GeSiS (Cmcm, no. 63) was studied in r2SCAN+rVV10, where its formation energy equals -0.25 eV per atom.
Within r2SCAN+rVV10, Co₃In₃P₄ (P2₁/m, no. 11) is found to have a volume of 16.6 Å³ per atom.
R-Nb2O5 (C2/m) was studied in r2SCAN meta-GGA, where its capacity on filling it with Li equals 98 mAh/g.
Within r2SCAN meta-GGA, Fe₃Al₃Ge₄ (Im3̄m, no. 229) is found to have a formation energy of 0.06 eV per atom.
MgBe₃O₄ (Pca2₁, no. 29) was studied in HSE06 hybrid DFT, where its volume equals 7.7 Å³ per atom.
Ca₅Bi₆NiO₁₂Cl₆ (Amm2, no. 38) was studied in r2SCAN+rVV10, where its formation energy equals -2.10 eV per atom.
Within r2SCAN meta-GGA, Ga₃AlO₆ (R3, no. 146) is found to have a net magnetic moment of 0.00 μB per atom.
Within r2SCAN meta-GGA, Be₂GaAl₅Si₂N₁₀ (P2₁, no. 4) is found to have a volume of 9.7 Å³ per atom.
Within r2SCAN meta-GGA, Sc3O4 (Pnma) is found to have a formation energy of -3.62 eV per atom.
Within r2SCAN meta-GGA, KAg4Fe3F14 (R-3m) is found to have a density of 4.74 g/cm³ and a cohesive energy of 3.90 eV/atom.
Y8Si (Cmcm) was studied in r2SCAN meta-GGA, where its largest atomic moment equals 0.57 μB, its magnetisation equals 0.00 T and its size of the spin polarisation at Fermi level equals 0.00 %.
Mg₂HfAs (P2/m, no. 10) was studied in r2SCAN+rVV10, where its density equals 6.04 g/cm³, its energy above competing phases equals 77 meV/atom, its cohesive energy equals 3.87 eV/atom and its states at Fermi level equals 0.35 per eV per atom.
Within r2SCAN meta-GGA, bismuth orthophosphate (BiPO₄) (C2/c, no. 15) is found to have a volume of 11.8 Å³ per atom. Experimentally, BiPO4 (P21/m) has a volume of 13.44 Å³/atom (diffraction).
Gd2S3-type Y2O3 (Pnma) was studied in r2SCAN meta-GGA, where its bulk modulus equals 156 GPa. In experiments on Y2O3 (Ia-3), the bulk modulus is 149.5 GPa (single crystal, Brillouin scattering).
strontium diiodide (SrI₂) (Pbca, no. 61) was studied in diffusion Monte Carlo on cohesion (with LDA's fixed nodes), where its cohesive energy by diffusion Monte Carlo equals 3.46 eV per atom. Measurements on it find a cohesive energy of 3.23 eV per atom (heats of formation).
Within r2SCAN+U, CsCu₄MgCoF₁₈ (Pmmm, no. 47) is found to have a net magnetic moment of 0.00 μB per atom.
Within PBEsol+DMFT at 600 K, Ca₂TiVN₄ (P4mm, no. 99) is found to have a magnetic ions' share of the states at the poorer edge of the gap by DMFT, taken as 0 if there is no gap or a wide band sets it of 0.00 %.
Within r2SCAN meta-GGA, KTmAgO₂ (P2₁/m, no. 11) is found to have a density of 7.17 g/cm³, an energy above competing phases of 81 meV/atom and a states at Fermi level of 0.06 per eV per atom.
Zn2Fe2Tc2O9 (P-3c1) was studied in r2SCAN meta-GGA, where its largest atomic moment equals 3.74 μB, its magnetisation equals 0.00 T and its lead of parallel spins over the best other order equals -324.2 meV per magnetic atom.
Within r2SCAN meta-GGA, BaLaNbO₅ (P4/nmm, no. 129) is found to have a formation energy of -3.23 eV per atom.
Within r2SCAN meta-GGA, Y₂Fe₃CoSi₄ (P4̄m2, no. 115) is found to have a bulk modulus of 124 GPa.
Within r2SCAN meta-GGA, MgScN (P3m1, no. 156) is found to have a volume of 15.1 Å³ per atom.
monoclinic diarsenic tritelluride was studied in r2SCAN+rVV10, where its bulk modulus equals 26 GPa. Experiment gives it a bulk modulus of 24 GPa (powder, high-pressure X-ray diffraction).
Within r2SCAN meta-GGA, Mn₄Zn₄Ga (I4/mmm, no. 139) is found to have a largest atomic moment of 3.84 μB, a magnetisation of 0.00 T, a size of the spin polarisation at Fermi level of 0.00 % and a lead of parallel spins over the best other order of -14 meV per magnetic atom.
Within r2SCAN meta-GGA, Fe₅Si₂S (R3̄m, no. 166) is found to have a largest atomic moment of 3.33 μB, a magnetisation of 0.15 T, a size of the spin polarisation at Fermi level of 42 % and a lead of parallel spins over the best other order of -12 meV per magnetic atom.
SrTiTeO₅ (P1̄, no. 2) was studied in r2SCAN meta-GGA, where its formation energy equals -2.53 eV per atom.
Within r2SCAN+rVV10, La₂WO₅(O₂) (P3, no. 143) is found to have a volume of 13.5 Å³ per atom.
Zn₄HfN₄ (Pnma, no. 62) was studied in r2SCAN meta-GGA, where its volume equals 12.0 Å³ per atom.
Within r2SCAN meta-GGA, Sc₂RhSb (Fm3̄m, no. 225) is found to have a density of 6.70 g/cm³, an energy above competing phases of 327 meV/atom, a cohesive energy of 4.78 eV/atom and a states at Fermi level of 0.65 per eV per atom.
Within r2SCAN meta-GGA, Zn₃GeO₅ (P2₁, no. 4) is found to have a formation energy of -1.69 eV per atom.
Within r2SCAN+U, CuFeNbO₆ (P1̄, no. 2) is found to have a formation energy of -1.79 eV per atom.
Within r2SCAN+DMFT at 600 K with J = 0.5 eV and a fixed double counting, Nb₄Fe₂Ge (Cmmm, no. 65) (j: 0.5, double counting: fixed, bands: r2scan, kelvin: 600) is found to have a magnetic ions' share of the states at the poorer edge of the gap by DMFT, taken as 0 if there is no gap or a wide band sets it of 0.00 %.